DFT results

## Rb2MnCl5 [P4/mmm]
r²SCAN results
volume: 30.5 Å³ per atom

## BaSc₂ZrSe₆ (barium scandium zirconium selenide) [P312]
r²SCAN+rVV10 results
volume: 30.0 Å³ per atom

## NaTlO2 [R-3m]
r²SCAN+rVV10 results
volume: 13.2 Å³ per atom

## EuIr₄B₄ (europium iridium boride) [P4₂/n]
GGA-PBE results
volume: 13.1 Å³ per atom
measured: volume = 12.84 Å³/atom (diffraction)

## TiNiSi (titanium nickel silicide) [R3m]
r²SCAN results
volume: 13.8 Å³ per atom
measured: TiNiSi (Pnma): volume = 13.19 Å³/atom (diffraction)

## RbCuO₂ (rubidium copper oxide) [Cmcm]
r²SCAN+rVV10 results
volume: 18.9 Å³ per atom
measured: volume = 19.50 Å³/atom (diffraction)

## CaUO₄ (calcium uranium oxide) [P4/mbm], spin-restricted
r²SCAN results
volume: 12.9 Å³ per atom

## Ba₅LaNi₂O₁₀ (barium lanthanum nickel oxide) [Fmm2]
r²SCAN+U results
volume: 16.5 Å³ per atom

## LiCuMoO₄ (lithium copper molybdenum oxide) [I-4]
r²SCAN results
volume: 13.4 Å³ per atom

## TiTa2N2 [R-3m]
r²SCAN results
volume: 11.8 Å³ per atom

## MnO (manganese oxide) [Pmmn]
r²SCAN+U results
volume: 13.8 Å³ per atom
measured: MnO (Fm-3m): volume = 10.96 Å³/atom (diffraction)

## 4H-SiC [P6₃mc]
r²SCAN results
volume: 10.3 Å³ per atom
measured: SiC (24-layer polytype, R3m): volume = 10.37 Å³/atom (diffraction)

## ScVSi (scandium vanadium silicide) [P4/nmm]
GGA-PBE results
volume: 16.7 Å³ per atom

## NiSc4BN4 [P4/nmm]
GGA-PBE results
volume: 11.0 Å³ per atom

## CsTcBr₃ (cesium technetium bromide) [Pm-3m]
HSE results
volume: 34.3 Å³ per atom

## chalcopyrite CdSnAs₂ [I-42d]
r²SCAN+rVV10 results
volume: 28.0 Å³ per atom